DFT results

CsLi3Np2S6 (C2/m) by r²SCAN+rVV10 → E_f -1.63 eV per atom
barium copper telluride BaCuTe2 (P4/nmm) by r²SCAN+rVV10 → E_f -1.08 eV per atom
copper cadmium chloride Cu3CdCl8 (C2/m) by r²SCAN+rVV10 → E_f -0.93 eV per atom
Mg3VBr8 (R-3m) by r²SCAN+U+rVV10 → E_f -1.58 eV per atom
GeTe (Cmcm) by r²SCAN+rVV10 → E_f 0.01 eV per atom; vs expt.: GeTe (R3m): formation enthalpy = -49.5 kJ/mol (powder, 298 K)
TbNiAl (P-62m) by r²SCAN → E_f -0.61 eV per atom
Ca6Ir2Ag (Immm) by r²SCAN → E_f -0.31 eV per atom
intermetallic Mg4RhPd (P4/mmm) by r²SCAN → E_f -0.47 eV per atom
radium silver bromide Ra2AgBr6 (P2_1/c) by r²SCAN+rVV10 → E_f -1.76 eV per atom
Na2BiSbSe4 (I-4m2) by r²SCAN+rVV10 → E_f -0.77 eV per atom
cesium gold selenide Cs4Au6Se5 (P31m) by r²SCAN+rVV10 → E_f -0.70 eV per atom
calcium tin nitride Ca2SnN (Cmcm) by r²SCAN → E_f -0.87 eV per atom